Lu2Ge2O5 (P-3m1, #164), with the lattice vectors of Sc2Ge2O5
functional: r2SCAN+rVV10
remark: doubtful
average electron effective mass: 0.59 mₑ

Cu7Al (I4/mmm, #139)
functional: HSE12
average volume per atom: 12.2 Å³/atom

NbPt5Zn2 (I4/mmm, #139), biaxial ε∥ = -3%, (001) plane
functional: r2SCAN meta-GGA
average volume per atom: 14.6 Å³/atom

Fe2P2N3Br3 (P1, #1)
functional: r2SCAN meta-GGA
maximum local spin moment: 3.456 μB

lithium gallium telluride (I4/mcm, #140)
functional: PET-MAD-S 1.6 (machine-learned potential)
average volume per atom: 26.9 Å³/atom

A15 Cr3Ru (Pm-3n, #223)
functional: r2SCAN meta-GGA
ν (Hill average): 0.330
longitudinal wave speed cL in a polycrystal: 7.011 km s⁻¹
transverse sound velocity vt of the polycrystalline aggregate: 3.534 km s⁻¹
Debye temperature derived from elastic moduli: 513.8 K

Nb3Si5C8 (P3m1, #156), uniaxially strained by +1.2% along [1-100]
functional: r2SCAN meta-GGA
density of states within about 0.4 eV of the Fermi energy: 0.324 states/eV per atom
energy difference ΔE with respect to the unstrained lattice: 1.857 meV per atom
uniaxial stress (+ tensile, − compressive): 4.264 GPa

CaPt2AlSi (P4/nmm, #129)
functional: r2SCAN meta-GGA
C33: 200.0 GPa
C44: 56.37 GPa
ν (Hill average): 0.417
longitudinal wave speed cL in a polycrystal: 4.183 km s⁻¹
transverse sound velocity vt of the polycrystalline aggregate: 1.581 km s⁻¹
Debye temperature derived from elastic moduli: 204.1 K

Na2NiS2 (Ibam, #72)
functional: optB88-vdW
remark: not the ground state; doubtful: it includes the strain energy of another functional's geometry
formation energy per atom: -0.88 eV atom⁻¹

MgRu2P (Cmcm, #63)
functional: DFT-LDA
calculated bandgap energy: 0.00 eV

FeCuSi (Cmcm), at 16 GPa
functional: HSE06 hybrid DFT
calculated bandgap energy: 0.00 eV

CaLaFe4Si4 (P4/mmm, #123)
functional: r2SCAN meta-GGA
bulk modulus B: 109 GPa

Be2Ge2P3Bi (C2, #5)
functional: HSE06 hybrid DFT
average electron effective mass: 0.30 mₑ

PtCo2PdNi4 (Pmmm, #47), uniaxially strained by -1% along [100]
functional: GGA-PBEsol
net spin moment: 0.88 μB/atom

AgSc4AlSe8 (P-42m, #111)
functional: r2SCAN meta-GGA
C13: 19.10 GPa
C33: 25.94 GPa
C44: 9.79 GPa
ν (Hill average): 0.339
longitudinal wave speed cL in a polycrystal: 2.970 km s⁻¹
transverse sound velocity vt of the polycrystalline aggregate: 1.465 km s⁻¹

chalcostibite copper antimony disulfide (Pnma, #62), at 4.5 gigapascals
functional: HSE06 hybrid DFT
average volume per atom: 19.5 Å³/atom
measured: CuSbS2 (Pnma) at ambient pressure: volume = 20.70 Å³/atom (diffraction)

germanium phosphide (Cmc21, #36)
functional: r2SCAN+D3(BJ)
calculated minimum direct band gap: 1.320 eV
measured: GeP (C2/m): band gap = 0.9 eV

Cd3Se2Te (P3m1, #156)
functional: HSE06 hybrid DFT
formation energy per atom: -0.68 eV atom⁻¹

CrIr2Zn (P4/mmm, #123)
functional: GGA-PBEsol
Debye temperature derived from elastic moduli: 409.3 K

CuMoFe2Pt4 (P4/mmm, #123), +1.5% biaxial strain parallel to (001), zero out-of-plane strain
functional: CHGNet 0.3.0 (machine-learned potential)
energy difference ΔE with respect to the unstrained lattice: 5.327 meV per atom
mean in-plane stress (negative in compression): 4.095 GPa

full-Heusler ZrCo2Ga, +2% biaxial strain parallel to (001), zero out-of-plane strain
functional: GGA-PBEsol
orbital magnetic moment μL of the most magnetic species: 0.022 μB
energy difference ΔE with respect to the unstrained lattice: 12.43 meV per atom
mean in-plane stress (negative in compression): 7.412 GPa

BaSrZrS4 (P21/m)
functional: HSE06 hybrid DFT
density ρ: 3.558 g/cm3
average distance from each atom to its closest neighbor: 2.578 Å
cell parameter a: 7.169 Å
lattice constant b: 7.043 Å
c-axis lattice parameter: 8.627 Å
angle between the a and c axes of the conventional cell: 107.8 degrees

MnNiSi4 (P4/mmm, #123)
functional: WC
density of states within about 0.2 eV of the Fermi energy: 0.457 states/eV per atom

C18H10Cl2O2S2 (P-1, #2)
functional: mBJ
calculated minimum direct band gap: 1.840 eV
measured: optical gap = 2.08 eV (295 K, optical spectroscopy)